r2SCAN run on CuZnSr₄O₆ [C2/m, no. 12] (remark: doubtful) finished: orientationally averaged effective hole mass (harmonic average) = 1.979 m0
LDA run on Zn₂BeTe₃ [P3m1, no. 156] (remark: doubtful: the result may owe much to the strain of another method's geometry) finished: theoretical band gap E_g = 1.52 eV
BLYP run on GeSiN₂O [Cm, no. 8], (001) in-plane biaxial strain of +0.5% finished: theoretical minimum vertical band gap = 3.957 eV
r2SCAN run on BaRbAs [F-43m, no. 216] finished: formation energy = -0.91 eV per atom
MACE-MPA-0 (machine-learned potential) run on Fe₂BaSi₂N [I4/mmm, no. 139] finished: formation energy = -0.45 eV per atom
PBEsol run on CuVZr [Imma, no. 74] (remark: doubtful) finished: λ_e-ph = 1.803, electron mean free path at 300 K = 0.844 nm
MACE-MPA-0 (machine-learned potential) run on GaRhSr [P4/nmm, no. 129] finished: formation energy = -0.63 eV per atom
PET-OMat-S (machine-learned potential) run on ordered In₀.₇₅Al₀.₂₅Sb [I-42m, no. 121] finished: mean atomic volume = 34.8 A^3/atom
rVV10 run on HfZrTiSe6 [P312] finished: Voigt–Reuss–Hill shear modulus = 22.00 GPa, E_VRH = 54.78 GPa, maximum phonon frequency at Γ (simulation cell) = 240.3 cm⁻¹, ΔE_mix vs. P-31m HfTi₂Se₆ and P-31m HfZr₂Se₆ = 7.336 meV per atom, Poisson's ratio (Hill) = 0.245
vdW-DF run on CoFeTiSi [F-43m, no. 216], (001)-plane biaxial strain: +1.5%, cell clamped out of plane finished: near-Fermi-level density of states (DOS, window half-width ≈ 0.2 eV) = 0.499 states/eV per atom, mean Fermi speed = 2.184 10⁵ m/s, spin polarization around the Fermi energy = 99.19 %, maximum local spin moment = 0.615 μ_B
r2SCAN run on HgLi₂Br₄ [I-42m, no. 121], at a pressure of 0.5 GPa finished: static dielectric constant κ = 6.5
HSE06 run on Pt₂PdSrO₆ [Cmmm, no. 65] finished: theoretical band gap E_g = 1.63 eV
SevenNet-0 (machine-learned potential) run on SrGeP2 [I-42d] finished: frequency of the lowest Γ-point optical mode (negative values denote imaginary frequencies) = 30.56 cm⁻¹
LDA run on TaP2 [P6/mmm] finished: mean atomic volume = 14.1 A^3/atom
r2SCAN run on In2Ga3BP6 [Pmm2] finished: frequency of the lowest Γ-point optical mode (negative values denote imaginary frequencies) = 52.25 cm⁻¹
HSE06 run on BaCa2PBi [P4mm] finished: theoretical band gap E_g = 1.76 eV
HSE06 run on GaNiV₄ [Cmmm, no. 65] finished: formation energy = -0.07 eV per atom
PBEsol run on ordered YHfGe₀.₅Si₀.₅ [P4mm, no. 99] finished: formation energy = -0.70 eV per atom
OFR2 run on Z-phase CrNbN, ε_[001] = -1%, uniaxial finished: mean atomic volume = 10.9 A^3/atom; vs expt.: unstrained CrNbN (P4/nmm): volume = 11.36 Å³/atom (diffraction)
SOGGA run on Zr3CN [R-3] finished: mean atomic volume = 14.5 A^3/atom
PBEsol run on AsGa₃N₄ [R3m, no. 160] finished: formation energy = -0.11 eV per atom
HSEsol+SOC run on TiScP [P4/nmm, no. 129] finished: theoretical band gap E_g = 0.00 eV
PBEsol run on Ru₃Fe [C2/m, no. 12] (remark: not the ground state) finished: near-Fermi-level density of states (DOS, window half-width ≈ 0.2 eV) = 1.209 states/eV per atom, mean Fermi speed = 4.056 10⁵ m/s, spin polarization around the Fermi energy = -10.10 %, Voigt–Reuss–Hill shear modulus = 179.0 GPa, E_VRH = 435.8 GPa, maximum local spin moment = 1.524 μ_B
PBEsol run on Mn₃HgSe₃Te [P3m1, no. 156] (remark: not the ground state; without LO-TO splitting) finished: highest optical phonon frequency at Γ = 210 cm⁻¹